Simulation summary

MgZn2HgTe4 (Pm)
functional: PET-OMat-S (machine-learned potential)
energy of formation: -0.48 eV per atom

Tl2BaCd2O4 (C2/m)
functional: LDA
remark: doubtful: it includes the strain energy of another functional's geometry
energy of formation: -1.33 eV per atom

AgPd5Al4 (P4/mmm)
functional: HSE06
remark: doubtful: it includes the strain energy of another functional's geometry
energy of formation: -0.93 eV per atom

NaCaTeI (R3m)
functional: mTASK
hole mass (harmonic mean over directions): 0.908 m_e

tetragonal SiS2 (I-42d), +1.6% biaxial strain in the (001) plane
functional: PET-OMat-S (machine-learned potential)
lowest optical phonon at the zone centre (negative if imaginary): 136.7 cm⁻¹
mean lattice thermal conductivity at 300 K: 12.61 W/(m K)
lattice thermal conductivity across the c axis at 300 K: 12.38 W/(m K)
lattice thermal conductivity along the c axis at 300 K: 13.07 W/(m K)
mean lattice thermal conductivity at 300 K with a single isotope of each element: 12.79 W/(m K)

CaSc2Se4 (I422)
functional: PET-OMAD-S (machine-learned potential)
lowest optical phonon at the zone centre (negative if imaginary): -25.08 cm⁻¹

ScSiTe3 (P-31m)
functional: r²SCAN+rVV10
hole mass (harmonic mean over directions): 0.301 m_e

SrTeSO6 (R3)
functional: LDA
energy of formation: -1.65 eV per atom

Y2Ag2Se3S (Cm), under 2 GPa
functional: HISS
calculated smallest direct gap: 3.022 eV

Ga2NP (P-4m2)
functional: GW (G0W0 from r²SCAN)
calculated band gap: 1.68 eV

β-HgI2, under 1 GPa
functional: HSE06+D3
remark: without LO-TO splitting
top optical phonon: 202 cm⁻¹
lab value: HgI2 (red, P42/nmc) at ambient pressure: highest zone-centre phonon = 144 cm⁻¹ (single crystal, B1g mode; some weaker modes not observed, Raman)

SrCuGaN (P4/nmm)
functional: SCAN
remark: doubtful
density of states within about 0.2 eV of the Fermi level: 0.281 states/eV per atom

BaAgSn3 (I4mm)
functional: TM
density of states within about 0.2 eV of the Fermi level: 0.252 states/eV per atom

La2PtSn3 (Imm2)
functional: r2SCAN
energy of formation: -0.87 eV per atom

CaS3 (Aea2), -0.75% biaxial strain in the (001) plane
functional: PBEsol
remark: doubtful
mean electronic relative permittivity: 6.971
long-wavelength refractive index (mean over directions): 2.640

TaW4 (I4/mmm)
functional: HSE06
calculated band gap: 0.00 eV

LaZr3 (Cmmm)
functional: BEEF-vdW
density of states within about 0.2 eV of the Fermi level: 1.484 states/eV per atom
mean Fermi velocity: 3.456 10⁵ m/s

P (R-3m), under 2 GPa
functional: rVV10
remark: without LO-TO splitting
top optical phonon: 578 cm⁻¹
lab value: P (orthorhombic A17 black phosphorus, Cmce) at ambient pressure: highest zone-centre phonon = 467 cm⁻¹ (Raman)

CoNiW2P4 (P-3m1)
functional: PBEsol+DMFT
largest lasting moment of a d shell in the paramagnet: 0.085 μB
largest instantaneous moment of a d shell: 1.308 μB
mass enhancement of the quasiparticles: 1.121

Cu2TiAs2 (P-3m1)
functional: r²SCAN+D3(BJ)+SOC
energy of formation: -0.42 eV per atom

TiZr3 (Pm-3m)
functional: PBEsol+DMFT
largest lasting moment of a d shell in the paramagnet: 0.280 μB
largest instantaneous moment of a d shell: 1.656 μB
mass enhancement of the quasiparticles: 1.093

ScZrV2P2 (I4mm)
functional: PBEsol
volume: 14.9 Å³ per atom

InGa2B2As5 (R3m)
functional: PET-MAD-S 1.6 (machine-learned potential)
volume: 20.0 Å³ per atom

Cs2Rb2AuBr3 (Cmmm)
functional: WC
volume: 41.8 Å³ per atom